Simulation summary

cubic double perovskite Ba₂YBiO₆ by PBEsol => density 7.065 g/cm³, mean distance to the nearest neighbour 2.289 Å, lattice constant a 8.566 Å, mean distance from the Bi site to its 6 nearest neighbours 2.092 Å; vs measured: a = 8.568 Å (diffraction)
FeP (F4̄3m, No. 216) by LDA => density 4.998 g/cm³, mean distance to the nearest neighbour 2.108 Å, lattice constant a 4.868 Å, mean distance from the P site to its 4 nearest neighbours 2.108 Å; vs measured: FeP (Pnma): density 6.24 g/cm³ (X-ray)
AgYO₂ (R3̄m, No. 166) by PBE => density 6.495 g/cm³, mean distance to the nearest neighbour 2.375 Å, lattice constant a 3.483 Å, lattice constant c 16.70 Å, mean distance from the Ag site to its 6 nearest neighbours 2.622 Å
Cu2CdTiTe4 (I-42m) by PBE => density 5.583 g/cm³, mean distance to the nearest neighbour 2.649 Å, lattice constant a 6.211 Å, lattice constant c 12.30 Å, mean distance from the Ti site to its 4 nearest neighbours 2.650 Å